Calculated properties

At the r²SCAN level, FNSr$_{2}$ in R$\bar{3}$m shows an elastic constant C33 of 88.27 GPa, an elastic constant C44 of 32.46 GPa, a Poisson's ratio (Hill average) of 0.242, a longitudinal speed of sound in a polycrystal of 4.945 km/s, a transverse speed of sound in a polycrystal of 2.886 km/s and an elastic Debye temperature of 357.8 K. At the PBEsol level, LaLuCo2Si2 in Imma (remark: doubtful: the cell and its end members may not have kept one structure) shows an energy of mixing from LaCoSi and LuCoSi in the P4/nmm structure of 27.67 meV/atom. In the lab, AsCuMn (tetragonal Cu2Sb type, P4/nmm) shows an ordered moment of 3.6 μB (film, for Mn, 300 K, neutron diffraction). At the r²SCAN level, AsCuMn in P4/nmm (biaxially strained by -3% in the (001) plane) (remark: not the ground state; doubtful: it relaxed to a cell whose proportions differ from the given one's by over 8%) shows a density of states within about 0.2 eV of the Fermi level of 0.447 states/eV per atom, a spin polarisation near the Fermi level of -29.88 %, a largest spin moment on one atom of 4.097 μB, an energy relative to the unstrained cell of 9.553 meV/atom and a mean in-plane stress, positive in tension of -3.102 GPa. At the MACE-MPA-0 (machine-learned potential) level, Ta2Si in I4/mcm (+2.4% uniaxial strain along [100]) (remark: without LO-TO splitting) shows a top optical phonon of 368 cm-1. In the lab, unstrained NbPt2 (Immm) shows a volume of 15.60 Å³/atom (diffraction). According to optB86b-vdW, NbPt2 in Immm (+2% uniaxial strain along [010]) has a volume of 16 Å³/atom. At the SG4 level, GeSi in Iba2 shows a density of states within about 0.2 eV of the Fermi level of 0.193 states/eV per atom. According to r²SCAN, Cu$_{2}$SiTe$_{3}$ in Cmc2$_{1}$ (remark: without LO-TO splitting) has a top optical phonon of 355 cm-1. According to LDA, GeTeTi in P4/nmm (at the lattice parameters of HfGeTe) has a density of states within about 0.2 eV of the Fermi level of 0.437 states/eV per atom.